Simulation summary

According to r²SCANh, phenakite (beryllium orthosilicate) has an a of 12.437 Å and a lattice parameter c of 8.223 Å. Measurements on it find a = 12.472, c = 8.253 Å. According to DFT-PBE, Th3P4-type Nd3Te4 has an a of 9.544 Å. As measured, it has a = 9.43 Å (diffraction).